Calculated properties

According to SevenNet-0 (machine-learned potential), Si substituting for N in wurtzite AlN [P63mc] (1 in 18) has a ΔE_sub of 7.43 eV.

In the lab, VO2 (P42/mnm) shows a volume of 9.77 Å³/atom (diffraction). According to MACE-MPA-0 (machine-learned potential), rutile VO₂ [P4₂/mnm] has an atomic volume of 10.3 Å^3/atom.

At the PBE+D3(BJ) level, the rhombohedral LiAlS₂(112̄0) surface [R3m] (slab thickness = 5.7 Å) (remark: doubtful: it includes the strain energy of another functional's geometry) shows a surface energy γ of 0.63 J/m^2.

According to WC, trigonal MoAlGe [P3₂12] has a DOS near E_F (about ±0.4 eV) of 0.478 states/eV per atom.

At the GGA-PBEsol level, an antimony dopant on a magnesium site in tetragonal KMgScN₂ [P4̄m2] (1/8 substitution) (remark: doubtful) shows a total spin moment per cell of 0.110 Bohr magnetons and a maximum spin magnetic moment on a single atom of 0.002 Bohr magnetons.

According to DFT-LDA, the (010) surface of Ga3AlP3As [Cm] (7.9 Å film) has an electron affinity of 4.38 eV.

According to PBE+D3(BJ), a sheet of monoclinic HfZrO₄ [C2/m] (1-layer) has a calculated energy band gap of 4.47 eV.

At the SevenNet-0 (machine-learned potential) level, a sheet of Nb₂Te₃S shows an E_f of -0.67 eV/atom.

At the GGA-PBE level, the trigonal InAl₂NP₂(112̄0) surface [P3m1] (slab thickness = 7.5 Å) shows a surface energy γ of 0.21 J/m^2.

According to GGA-PBE, rhombohedral In₂CS [R3m] has an atomic volume of 21.6 Å^3/atom.

According to PET-OMat-S+D3(BJ) (machine-learned potential), the tetragonal KH₂N(100) surface [P4₂/ncm] (slab thickness = 5.0 Å) has a surface energy γ of 0.19 J/m^2.

At the DFT-LDA level, monoclinic Bi₂Sb₂S₃Te₂Se [Cm] shows a ΔE_mix vs. Cm Bi₂Sb₂S₃Te₃ and Cm Bi₂Sb₂S₃Se₃ of -3.356 meV atom⁻¹.

At the GGA-PBEsol level, the (010) surface of Fe4Ni [Fmmm] (3.9 Å film) shows a work function Φ of 4.91 eV.

At the GGA-PBE level, orthorhombic CdHgSb₂S₄Cl₂ [Pmn2₁] shows an E_f of -0.46 eV/atom.

According to GGA-PBE, the (010) surface of In3PAsSb [Imm2] (6.6 Å film) has an electron affinity of 4.41 eV.

According to PW91, a sheet of WVS₄ has a DOS near E_F (about ±0.4 eV) of 0.473 states/eV per atom.

According to r²SCAN, the orthorhombic Ti₂SeS(100) surface [Imm2] (slab thickness = 5.0 Å) has a DOS near E_F (about ±0.2 eV) of 0.780 states/eV per atom.

At the PET-OMat-S (machine-learned potential) level, tetragonal Fe₂PtNi₉ [P4/mmm] shows a bulk modulus K of 186 GPa.

According to HSE, the rhombohedral In₂PAs(112̄0) surface [R3m] (slab thickness = 4.3 Å) has a calculated direct band gap of 2.348 eV.

At the PBE+D3(BJ) level, the rhombohedral RbKH₂(112̄0) surface [R3̄m] (slab thickness = 6.2 Å) shows a VBM depth below vacuum of 3.27 eV.

At the GGA-PBE level, a neutral vacancy on the silicon sublattice in tetragonal Ni₆GeSi [P4/mmm] (32-site supercell) shows a mean outward relaxation of the nearest neighbours around the defect of 0.004 Å and a max. displacement of host atoms of 0.079 Å.

At the revPBE level, the rhombohedral CdSiP₂(112̄0) surface [R3m] (slab thickness = 7.8 Å) shows an electron affinity of 4.46 eV.

At the GGA-PBEsol level, the alpha-Sr₂VO₄(001) surface [I4/mmm] (slab thickness = 18.8 Å) shows a surface energy γ of 0.68 J/m^2.

At the PBE+rVV10L level, cubic MoO₃ (remark: doubtful) shows a DOS near E_F (about ±0.4 eV) of 0.194 states/eV per atom.